{"compound": "Cd2HgSTe2", "space_group": "Imm2", "system": "-0.8% uniaxial strain along [001]", "method": "r²SCAN", "total energy per atom referenced to zero strain [meV atom⁻¹]": 0.171, "uniaxial stress σ (positive in tension) [GPa]": -0.166}
{"compound": "SnSi4Ge5", "space_group": "Cm", "system": "+2.4% uniaxial strain along [001], other dimensions held", "method": "PBE+rVV10L", "calculated E_gap [eV]": 0.21}
{"compound": "ordered Ta0.5Nb0.5P", "space_group": "Pmm2", "method": "GGA-PBEsol", "density of states N(E) averaged over approximately E_F ± 0.2 eV [states/eV per atom]": 0.177, "⟨v_F⟩ [10⁵ m/s]": 3.565, "isotropic shear modulus μ (Hill approximation) [GPa]": 129.3, "polycrystalline Young's modulus (Hill) [GPa]": 321.4, "Poisson's ratio (Hill)": 0.243, "polycrystalline P-wave velocity [km s⁻¹]": 6.511}
{"compound": "MoNbWC3", "space_group": "P3m1", "method": "r²SCAN", "density of states N(E) averaged over approximately E_F ± 0.2 eV [states/eV per atom]": 0.409}
{"compound": "EuTl3Si7", "space_group": "R-3c", "method": "PBE+U", "lattice parameter a [Å]": 10.48, "c-axis length [Å]": 18.87}
{"compound": "Sn3SSe5", "space_group": "R3", "system": "+1.5% (0001) biaxial strain, out-of-plane dimension fixed", "method": "PBE+D3(BJ)", "electron band mass [mₑ]": 0.30}
{"compound": "WTeMo2O12", "space_group": "Cm", "system": "(001) in-plane biaxial strain of -1%", "method": "optB88-vdW", "calculated E_gap [eV]": 0.31}
{"compound": "CoNi3Si8", "space_group": "Cmmm", "system": "+1.6% strain applied along the [010] axis", "method": "PET-MAD-S 1.6 (machine-learned potential)", "mean atomic volume [Å³ per atom]": 12.8}
{"compound": "BaSrZr2O6", "space_group": "P4/mmm", "method": "SCAN", "remark": "doubtful", "hole effective mass m_h* harmonically averaged over directions [mₑ]": 1.283}
{"compound": "ScBN2", "space_group": "P3m1", "method": "SevenNet-l3i5 (machine-learned potential)", "remark": "without LO-TO splitting", "highest phonon wavenumber at q = 0 (without LO–TO splitting) [cm-1]": 1101}
{"compound": "BaHgO2", "space_group": "R-3m", "method": "GGA-PBEsol", "C33 [GPa]": 140.4, "C44 [GPa]": 5.43, "Poisson's ratio (Hill)": 0.393, "polycrystalline P-wave velocity [km s⁻¹]": 3.221, "polycrystalline shear wave velocity [km s⁻¹]": 1.353, "elastic Debye temperature θ_D [K]": 159.6}
{"compound": "WS2", "space_group": "P63/mmc", "system": "+1.5% strain applied along the [1-100] axis", "experimental value": "unstrained WS2 (P63/mmc): highest zone-centre phonon 438.3 cm⁻¹ (powder, 300 K, infrared reflectance)", "method": "PET-OMat-S+D3(BJ) (machine-learned potential)", "remark": "without LO-TO splitting", "highest phonon wavenumber at q = 0 (without LO–TO splitting) [cm-1]": 434}
{"compound": "K2S", "space_group": "P63/mmc", "method": "PW91", "calculated E_gap [eV]": 2.06}
{"compound": "GeBiSbTe4", "system": "ultrathin sheet, in-plane uniaxial ε = -1%, ⊥ shortest lattice translation", "method": "GGA-PBE", "remark": "doubtful", "ionization energy [eV]": 5.17}
{"compound": "Pb2HfSnO6", "space_group": "Pmm2", "system": "(010) in-plane biaxial strain of +1%", "method": "r²SCAN", "total energy per atom referenced to zero strain [meV atom⁻¹]": 2.047, "⟨σ_∥⟩ (tension positive) [GPa]": 2.569}
{"compound": "ordered Cd0.5Zn0.5SnO3", "space_group": "R3", "system": "strained +3% in shear between [11-20] and [0001]", "method": "GGA-PBE", "calculated E_g^dir [eV]": 1.171}
{"compound": "LiAu2PbSn2", "space_group": "R3m", "method": "DFT-LDA", "density of states N(E) averaged over approximately E_F ± 0.2 eV [states/eV per atom]": 0.472}
{"compound": "GaB2N2P", "space_group": "P3m1", "method": "GGA-PBE", "C13 [GPa]": 72.80, "C33 [GPa]": 503.7, "C44 [GPa]": 133.1, "Poisson's ratio (Hill)": 0.252, "empirically estimated Vickers hardness [GPa]": 17.43, "polycrystalline P-wave velocity [km s⁻¹]": 9.140}
{"compound": "Mn2Au3Ni3", "space_group": "P-4m2", "method": "MACE-MPA-0 (machine-learned potential)", "isotropic shear modulus μ (Hill approximation) [GPa]": 52.35, "polycrystalline Young's modulus (Hill) [GPa]": 140.4, "C11 [GPa]": 183.2, "C12 [GPa]": 140.6, "C13 [GPa]": 120.3, "C33 [GPa]": 200.6}
{"compound": "Au6InSn", "space_group": "P4/mmm", "method": "LAK", "mean atomic volume [Å³ per atom]": 20.5}
{"compound": "NaLaSn2O6", "space_group": "Fm-3m", "system": "P = 12 GPa", "method": "revTPSS", "calculated E_g^dir [eV]": 2.427}
{"compound": "CsRbAgInI6", "space_group": "F-43m", "method": "PET-MAD-S 1.6 (machine-learned potential)", "bulk modulus K [GPa]": 23}
{"compound": "PbSnSeTe", "space_group": "R3m", "system": "P = 2 GPa", "method": "GGA-PBE", "remark": "without LO-TO splitting", "highest phonon wavenumber at q = 0 (without LO–TO splitting) [cm-1]": 127}
{"compound": "rhombohedral CsGeCl3", "space_group": "R3m", "method": "DFT-LDA", "electron band mass [mₑ]": 0.39}